[vdW-DF3-opt2] Sr2GeO4 (Ama2): volume = 15.5 Å³ per atom
[DFT (LDA)] InSnSb (P63mc), ε_[0001] = -1.2%, uniaxial: volume = 28.1 Å³ per atom
[HSEsol+SOC] NbO (Pm-3m), +1% biaxial strain in the (110) plane: volume = 12.3 Å³ per atom [observed: unstrained NbO (Pm-3m): volume 12.44 Å³/atom (diffraction)]
[vdW-DF-cx] CuO (P42/mmc), +4.5% biaxial strain in the (100) plane: volume = 11.4 Å³ per atom [observed: unstrained CuO (C2/c): volume 10.13 Å³/atom (diffraction)]
[WC] AuZn5 (P-62m), at p = 10 GPa: volume = 13.0 Å³ per atom
[PET-MAD-S 1.6 (machine-learned potential)] CuAuSn (R-3m): volume = 19.1 Å³ per atom
[hybrid DFT (HSE06)] Zr2Bi (I4/mmm): volume = 23.5 Å³ per atom
[DFT-PBEsol] K2Ag2Cd2Se3S (P1): volume = 27.4 Å³ per atom
[DFT (r2SCAN)] Be2PbS3 (P-3m1): volume = 16.4 Å³ per atom
[DFT-PBEsol] In2Ga2AsP3 (R3m): volume = 23.5 Å³ per atom
[DFT-PBEsol] InGa3N4 (P3m1): volume = 12.4 Å³ per atom
[HISS] Sc2Pt2Zn (C2/m): volume = 18.1 Å³ per atom